Computed values

| compound | symmetry | case | functional | remark | result | lab value |
|---|---|---|---|---|---|---|
| RuPt4NiSi4 | Amm2 | +1% uniaxial strain along [100] | r²SCAN+SOC | - | N(E) within ~0.2 eV of EF 0.456 states/eV per atom; elastic strain energy 0.949 meV per atom; σ_uniaxial (tensile > 0) 2.022 GPa | - |
| trigonal Ga2Al4N3As3 | P3m1 | - | r²SCAN | - | calculated energy band gap 0.00 eV | - |
| tetragonal VCu8 | I4/mmm | - | GGA-PBEsol | not the ground state | atomic volume 11.7 Å³ per atom | - |
| tetragonal Cd2SSe | I41/amd | - | GGA-PBEsol | - | N(E) within ~0.2 eV of EF 0.243 states/eV per atom | - |
| tetragonal YbCuIn5 | P4/mmm | - | r²SCAN | 4f levels left out | calculated energy band gap 0.00 eV | - |
| Sr5N2SeS | Cm | - | HSE | - | calculated Eg (direct) 1.715 eV; directional harmonic mean hole mass ⟨1/mh*⟩⁻¹ 2.019 mₑ | - |
| HfCoSi | Pnma | +2% biaxial strain in the (010) plane, other dimensions held | GGA-PBEsol | - | N(E) within ~0.4 eV of EF 0.697 states/eV per atom; elastic strain energy 14.57 meV per atom; mean in-plane stress (negative in compression) 8.065 GPa | - |
| rhombohedral Pt3Te2 | R32 | +1.5% equibiaxial strain in (11-20), other strain components zero | r²SCAN | - | ⟨dNN⟩ 2.676 Å; shortest Te–X distance (X in the first shell) 2.676 Å; first-shell Te bond distance (max.) 2.734 Å | - |
| cubic LaN2 | Fm-3m | - | GGA-PBEsol | doubtful | ΔHf 0.39 eV atom⁻¹ | - |
| Ga2Al3B3N8 | P-6m2 | - | rev-vdW-DF2 | - | strong-absorption edge at α = 10 × 10⁴ cm⁻¹ 3.013 eV; 589 nm reflectivity 17.66 %; n(589 nm) 2.447; extinction coefficient κ (λ = 589 nm) 0.065; n(193 nm) 1.533; extinction coefficient κ (λ = 193 nm) 1.152 | - |
| HfTi2C | Cmmm | - | MS2 | doubtful: it includes the strain energy of another functional's geometry | ΔHf -0.43 eV atom⁻¹ | - |
| cubic Ta7Ni | Im-3m | - | DFT-LDA | - | N(E) within ~0.2 eV of EF 0.989 states/eV per atom | - |
| cubic HfO2 | Fm-3m | - | r²SCAN | - | atomic volume 10.8 Å³ per atom | volume 11.15 Å³/atom (diffraction) |
| orthorhombic Ta3NbRu3Co | Amm2 | under +4.5% shear between [100] and [001] | LAK | doubtful: the average over energy may be far from the value at the Fermi level itself, and can even change the other way | N(E) within ~0.2 eV of EF 0.728 states/eV per atom | - |
| orthorhombic BeMg2Te3 | Cmc21 | - | r²SCAN | - | atomic volume 29.7 Å³ per atom | - |
| Zr3TeSeS4 | - | sheet | GGA-PBEsol | doubtful | electron effective mass m* 0.40 mₑ | - |
| tetragonal Ba4CuAgAu2O8 | I4/mmm | - | SOGGA | - | N(E) within ~0.4 eV of EF 0.730 states/eV per atom | - |
| tetragonal InMnGe | P4/nmm | - | r²SCAN | doubtful; without LO-TO splitting | ω_max(Γ) 216 cm⁻¹ | - |
| C2H4O2SSe | Pc | -2% uniaxial strain along [010] | SevenNet-0+D3(BJ) (machine-learned potential) | - | atomic volume 11.9 Å³ per atom | unstrained C2H4O2SSe (Pc): volume 11.87 Å³/atom (173 K, diffraction) |
| Ti2InN | R3m | -3% biaxial strain in the (11-20) plane | GGA-PBEsol | - | N(E) within ~0.2 eV of EF 0.536 states/eV per atom; mean Fermi speed 2.785 10⁵ m/s; elastic strain energy 25.71 meV per atom; mean in-plane stress (negative in compression) -10.04 GPa | - |
| rhombohedral Ag3GeF7 | R3m | uniaxial strain ε = +1.5% along [11-20] | SevenNet-l3i5 (machine-learned potential) | - | elastic strain energy 0.255 meV per atom; σ_uniaxial (tensile > 0) 0.414 GPa | - |
| A7 phosphorus | - | uniaxial strain ε = +1% along [1-100] | PBEsol+D3(BJ) | - | N(E) within ~0.2 eV of EF 0.181 states/eV per atom; mean Fermi speed 6.273 10⁵ m/s | - |
| CH4 | I-43m | at 1.5 GPa | DFT-LDA | doubtful: the pseudopotential, basis or grid may have caused an error | atomic volume 6.7 Å³ per atom | - |
| rhombohedral MgHg5Se6 | R32 | - | MACE-MPA-0 (machine-learned potential) | without LO-TO splitting | ω_max(Γ) 240 cm⁻¹ | - |